## Janus SnSSe
B3PW91 results
theoretical band gap Eg: 1.83 eV
expt.: SnSSe (alloy, P-3m1): band gap 1.59 eV (nanostructure, diffuse reflectance)

## ordered AlSe0.5S0.5 (R3m)
DFT (LDA) results
lowest zone-center optical phonon frequency (negative if imaginary): 74.89 cm⁻¹

## NaIO2F2 (Cmcm)
DFT-PBEsol results
d_max from Na to its first coordination shell: 2.342 Å

## ordered Sn0.5Si0.5O2 (P2_1)
DFT-PBEsol results
ΔHf: -2.14 eV per atom